Computed values

## monoclinic Ge1 Sb2 Sn1 Te5 (space group Cm, No. 8)
r2SCAN results
cell length a: 13.74 angstrom
cell length b: 6.181 angstrom
c-axis length: 9.701 angstrom

## monoclinic Al1 Cl3 (space group C2/m, No. 12)
PBE+D3(BJ) results
average volume per atom: 22 Å3/atom
experiment: volume 22.09 Å³/atom (diffraction)

## MnP-type ZrTe
PET-OMat-S (machine-learned potential) results
average volume per atom: 25 Å3/atom
experiment: volume 24.20 Å³/atom (293 K, diffraction)

## monoclinic Ni3 Pd2 Pt3 Si4 (space group Pm, No. 6)
SevenNet-0 (machine-learned potential) results
remark: doubtful: it relaxed to a cell whose proportions differ from the given one's by over 8%
heat of formation: -0.6 eV per atom

## tetragonal As2 P1 Pd4 Sb1 Sr2 (space group P4mm, No. 99), neutral Sr vacancy defect (Vac_Sr) (17-fold site), vs. pure elements, 30 atoms/cell
LAK results
remark: doubtful: it includes the strain energy of another functional's geometry
defect formation enthalpy ΔH_f: 3.0 eV

## monoclinic Al1 Ga1 La2 O6 (space group C2/m, No. 12)
PBE0 results
theoretical band-gap energy: 6.2 eV

## monoclinic Bi2 S3 Sb2 Te3 (space group Cm, No. 8), neutral Bi vacancy defect (Vac_Bi) (next to 4 S and 1 Te), 30 atoms per supercell
PBE+D3(BJ) results
remark: doubtful
M_tot per cell: 0.022 μ_B
largest on-site spin moment: 0.002 μ_B

## orthorhombic Bi1 Br1 O2 Sr1(100) slab (space group Cmcm, No. 63), thickness t = 11.7 Å
PBE results
mean NN distance: 2.421 angstrom
geometric slab thickness excluding atomic radii: 12.60 angstrom
shortest interatomic distance: 2.085 angstrom

## Nowotny–Juza LiZnP
PBE results
theoretical smallest direct gap: 1.514 eV

## TlAg3 (space group Fm-3m)
PBE+D3(BJ) results
heat of formation: 0.1 eV per atom

## In2GaAs3 (space group Imm2), (100) surface, 8.4 Å film
HSEsol results
theoretical smallest direct gap: 1.620 eV

## orthorhombic Ag6 In1 Sn1 (space group Pmm2, No. 25), In-site Hg (Hg_In), site fraction 1/4
PET-OMAD-S (machine-learned potential) results
ΔE_sub: -0.1 eV

## tetragonal As2 Ga3 P1(100) slab (space group I-4m2, No. 119), thickness t = 5.9 Å
PBEsol results
surface energy: 0.8 J m-2

## trigonal C1 Si2(10-10) slab (space group P-3m1, No. 164), thickness t = 5.5 Å
rev-vdW-DF2 results
workfunction: 4.9 eV

## SnPtS2Se2 (space group C2/m), sheet, 2 layers
LDA results
EA: 5.0 eV

## GaVC2 (space group R3m), neutral Ga vacancy, 28-atom cell
PBEsol results
average displacement of first-nearest-neighbor atoms away from the defect site: 0.110 angstrom
max. displacement of host atoms: 0.171 angstrom

## rhombohedral Cd1 Ge1 Se3 (space group R3m, No. 160), nanosheet, layer number N = 1
optB86b-vdW results
remark: doubtful: it includes the strain energy of another functional's geometry
heat of formation: -0.1 eV per atom

## alpha-CaAlF5, Al-site Ge (Ge_Al), site fraction 1/4
PBE results
M_tot per cell: 1 μ_B
largest on-site spin moment: 0.218 μ_B

## monoclinic C4 N1 Nb4 (space group Cm, No. 8)
r2SCAN results
remark: doubtful: it includes the strain energy of another functional's geometry
energy of mixing ΔE_mix (reference states: Nb4N5 and Nb4C5, both in space group I4/m): -16.27 meV per atom

## TiNbNi2Al4 (space group Pmm2)
PBEsol results
density of states within about 0.4 eV of the Fermi energy: 0.758 states/eV per atom

## monoclinic Ge1 N2 O1 Si1 (space group P2_1, No. 4), neutral N vacancy defect (Vac_N) (next to 1 Ge and 2 Si), 30 atoms per supercell
HSE06@PBE results
theoretical maximum gap around the Fermi energy: 2.002 eV
theoretical gap between the highest occupied and lowest unoccupied levels: 1.330 eV
M_tot per cell: 1 μ_B
largest on-site spin moment: 0.139 μ_B

## hexagonal Mo1 S2 Te2 W1 (space group P-6m2, No. 187), neutral W vacancy defect (Vac_W), biaxially strained by -0.75% in the (0001) plane (ordered-cell indices), supercell of 24 atoms, chemical potentials of the pure elements
optB88-vdW results
remark: doubtful: it includes the strain energy of another functional's geometry
defect formation enthalpy ΔH_f: 5.0 eV

## monoclinic Ga1 In1 N2 (space group Cm, No. 8), neutral N vacancy defect (Vac_N) (site 6 of 6), vs. pure elements, 36 atoms/cell
r2SCAN results
defect formation enthalpy ΔH_f: 2.4 eV

## monoclinic Br1 Cd1 I3 Sn1 (space group Cm, No. 8)
rev-vdW-DF2 results
harmonic average of the effective mass of holes over crystal directions: 0.942 m_e

## tetragonal Al1 Mn2 Zn1(110) slab (space group P4/mmm, No. 123), thickness t = 5.7 Å
PBEsol results
net spin moment: 1.4 μ_B/atom

## cubic Co1 Ti1 (space group Pm-3m, No. 221)
r2SCAN results
bulk modulus B: 160 GPa
experiment: bulk modulus 154 GPa

## VWSi4 (space group C2/m), (110) surface, 5.9 Å film
PBEsol results
theoretical band-gap energy: 0.0 eV

## tetragonal Al2 C2 Ti3 Y3 (space group P4mm, No. 99), neutral interstitial Ti (Ti_i), vs. pure elements, 30 atoms/cell
MACE-MPA-0 (machine-learned potential) results
defect formation enthalpy ΔH_f: 0.2 eV

## orthorhombic WP(100) slab, thickness t = 5.8 Å
PBEsol results
density of states within about 0.2 eV of the Fermi energy: 0.568 states/eV per atom

## tetragonal As2 Eu1 Fe2(101) slab (space group I4/mmm, No. 139), thickness t = 11.0 Å
PET-OMat-S (machine-learned potential) results
surface energy: 1.1 J m-2

## WNbSi4 (space group C2/m), neutral W-on-Nb antisite, 36-atom cell
PBE results
density of states within about 0.4 eV of the Fermi energy: 0.262 states/eV per atom

## monoclinic Co1 Ni1 Si2(001) slab (space group P2_1, No. 4), thickness t = 8.8 Å
PW91 results
workfunction: 4.6 eV